crystal, symmetry, case, theory, volume [Å^3/atom], measured
W2SiP, P4mm, -, r2SCAN, 13.9, -
Sc2GaAl3, R-3m, -, r2SCAN, 17.7, -
FeCr3Mo2, R-3m, under an applied pressure of 8 GPa, PBEsol, 12.1, -
WNbVC3, I4mm, -, r2SCAN, 10.3, -
In4PAs2Sb, P-4m2, -, r2SCAN+D4, 29.0, -
MoWS2Se2, Cm, -, rVV10, 19.9, -
SbNS2Cl6, Immm, under an applied pressure of 0.5 GPa, HSE06+D3, 26.1, SbNS2Cl6 (Immm) at ambient pressure: volume 26.22 Å³/atom (diffraction)
Ca2YS3, P-3m1, -1.5% uniaxial strain along [0001], mBEEF, 22.6, -
GaZnCsF6, P312, -, LDA, 16.7, -
Zr2SrKO6, P4/mmm, -, OFR2, 14.3, -
BaSO4, Cmcm, -, PBEsol, 16.7, "BaSO4 (Pnma): volume 14.44 Å³/atom (293 K, diffraction)"
Zr2TiNb6, Fmmm, at 6 GPa, HSEsol, 17.8, -
MoP2, Cmc2_1, under uniaxial strain of -1.5% in the [100] direction, HSE06, 14.3, -
ε-InAu3, -, -, optB88-vdW, 19.0, volume 17.98 Å³/atom (diffraction)
Hg2SnPbP4, I-4, -, PBEsol, 25.8, -
MoTi4, I4/m, -, SevenNet-l3i5 (machine-learned potential), 16.6, -